Simulation summary

With r2SCAN, we obtain for K2Ba2SbBi in P4mm a mean atomic volume of 50.6 Å3/atom.
Calculations on Pb2Sn2SeS3 in Cmmm ([001] axis strained uniaxially by -0.5%) with HISS yield a mean atomic volume of 25.9 Å3/atom.
Calculations on Rh2Pt4In7Sn in Pm ([100] axis strained uniaxially by +1.6%) with r2SCAN yield a mean atomic volume of 20.9 Å3/atom.
Calculations on CrAlF6 in Fm-3m with r2SCAN+rVV10 yield a mean atomic volume of 12.6 Å3/atom.
With r2SCAN, we obtain for chalcopyrite CuBS2 (+0.8% (100) biaxial strain) a mean atomic volume of 14.2 Å3/atom.
With r2SCAN0, we obtain for ordered In0.875Al0.125Sb in Amm2 ([010] axis strained uniaxially by -1%) a mean atomic volume of 33.5 Å3/atom.
With HISS, we obtain for MgHg3S4 in P-43m a mean atomic volume of 24.6 Å3/atom.
Calculations on Ba3SrRh2O9 in P-3m1 with PBEsol yield a mean atomic volume of 15.2 Å3/atom.
With r2SCAN, we obtain for SnGe5 in P2_1/m a mean atomic volume of 24.8 Å3/atom.
With HSE06, we obtain for Ti2FeNi9 in P4/mmm a mean atomic volume of 11.3 Å3/atom.
Calculations on CaYSe2 in Imma with PBEsol yield a mean atomic volume of 23.8 Å3/atom.
With PET-OMAD-S (machine-learned potential), we obtain for MoZn in I4/mmm (+1% (100) biaxial strain) a mean atomic volume of 14.8 Å3/atom.
With r2SCAN, we obtain for Ti6FeGa2 in P-62m a mean atomic volume of 15.8 Å3/atom.
With HSE06, we obtain for MgHgMn2Te4 in R3m (remark: not the ground state) a mean atomic volume of 33.7 Å3/atom.
With r2SCAN+rVV10, we obtain for cassiterite (SnO2) (-1.5% (100) biaxial strain) a mean atomic volume of 11.9 Å3/atom. In experiments on unstrained SnO2 (P42/mnm), the volume is 11.91 Å³/atom (diffraction).
With MACE-MPA-0 (machine-learned potential), we obtain for Nb2Ir3Zn in P4/mmm a mean atomic volume of 15.5 Å3/atom.
With MACE-MPA-0 (machine-learned potential), we obtain for Nb2Co7 in C2/m a mean atomic volume of 12.3 Å3/atom.
Calculations on Pb3Mg2Se5 in R-3m (+1% biaxial strain in the (11-20) plane) with HSE06 yield a mean atomic volume of 25.9 Å3/atom.
With PET-MAD-S 1.6 (machine-learned potential), we obtain for NbMoCr3C2 in Cm ([001] axis strained uniaxially by -2%) a mean atomic volume of 10.8 Å3/atom.
Calculations on TaW3S4Se4 in Imm2 with rVV10 yield a mean atomic volume of 20.4 Å3/atom.
Calculations on La3Pd2Ge4 in C2/m (+0.5% uniaxial strain along [010]) with r2SCAN yield a mean atomic volume of 23.3 Å3/atom.
With SOGGA, we obtain for Hg3Zn5S5Se3 in P3m1 a mean atomic volume of 22.3 Å3/atom.
With PBEsol+D3, we obtain for Na2BrI in Imma a mean atomic volume of 28.5 Å3/atom.
With PET-MAD-S 1.6 (machine-learned potential), we obtain for α-Ti3C2Si (+2% (10-10) biaxial strain) a mean atomic volume of 12.4 Å3/atom. As measured, unstrained Ti3C2Si (P63/mmc) has a volume of 11.89 Å³/atom (diffraction).
Calculations on PbCd3S3Se in R3m (at p = 6 GPa) with PBEsol yield a mean atomic volume of 25.3 Å3/atom.
With HISS, we obtain for Ag2TiN2 in P-3m1 a mean atomic volume of 12.4 Å3/atom.
Calculations on Cd5Mg2STe6 in Cm with PET-OMat-S+D3(BJ) (machine-learned potential) yield a mean atomic volume of 32.5 Å3/atom.
Calculations on Au4In in I4/m with BEEF-vdW yield a mean atomic volume of 19.4 Å3/atom.
Calculations on SiH2Br2 in C2/c (at 4 GPa) with r2SCAN+D3(BJ) yield a mean atomic volume of 17.2 Å3/atom.
With PBEsol, we obtain for BaCuBiS3 in P21/m (+1.5% uniaxial strain along [010]) a mean atomic volume of 24.5 Å3/atom.
With HSE06, we obtain for Nb12WO33 in C2 (+1% (100) biaxial strain) a mean atomic volume of 13.9 Å3/atom.
With PBEsol, we obtain for CoPt3Al12 in P4/mmm (-2.25% biaxial strain in the (001) plane) a mean atomic volume of 14.0 Å3/atom.